| crystal | space group | theory | volume per atom [A^3/atom] | measured |
|---|---|---|---|---|
| lithium iron cobalt arsenide Li5Fe4Co2As6 | Cmm2 | r2SCAN | 15.7 | - |
| Ta-Rh-Cu compound TaRhCu | Cmcm | r2SCAN | 14.6 | - |
| chromium tin telluride Cr2SnTe5 | P3 | r2SCAN+rVV10 | 28.4 | - |
| manganese copper carbide Mn3CuC | Pm-3m | r2SCAN | 12.3 | - |
| vanadium ruthenium boride VRu2B | P-1 | r2SCAN | 11.3 | - |
| LaFeSiH | P4/nmm | r2SCAN | 16.6 | - |
| Mn2GeSe5 | P-1 | r2SCAN+rVV10 | 22.3 | - |
| Sr-Ni compound SrNi5 | Pnma | r2SCAN | 15.0 | - |
| MgBePN3 | Cc | r2SCAN | 9.2 | - |
| VCo3Ni4 | I4/mmm | r2SCAN | 10.8 | - |
| CoFeIn2AlO7 | P63mc | r2SCAN+U | 11.5 | - |
| bismuth scandium oxide Bi3ScO6 | R-3 | r2SCAN | 16.1 | - |
| bismuth nickel oxide Bi2Ni2O5 | P21/c | r2SCAN+U+rVV10 | 13.3 | - |
| Y-Sc-Ni-Bi compound Y2ScNi2Bi5 | I-42d | r2SCAN+rVV10 | 25.1 | - |
| Fe2Pd3CuAl6 | P4/mmm | r2SCAN | 13.4 | - |
| Fe5Be5GaSi4 | I4 | r2SCAN | 9.7 | - |
| cesium zirconium titanium fluoride Cs5ZrTiF13 | P3m1 | r2SCAN | 23.2 | - |
| iron palladium sulfide Fe2PdS4 | P-4m2 | r2SCAN+rVV10 | 17.2 | - |
| aluminum vanadium molybdenum oxide AlVMoO4 | Imma | r2SCAN+U | 10.8 | - |
| monoclinic ScOF | P21/c | r2SCAN | 11.4 | volume = 11.46 Å³/atom (diffraction) |
| Ba2Sn | Pnma | r2SCAN | 44.4 | - |
| strontium thorium hydride SrTh2H6 | P-3m1 | r2SCAN | 14.4 | - |
| lithium calcium antimonide LiCaSb | P4/nmm | r2SCAN | 25.0 | - |
| scandium iridium oxide Sc2IrO5 | Cc | r2SCAN | 11.5 | - |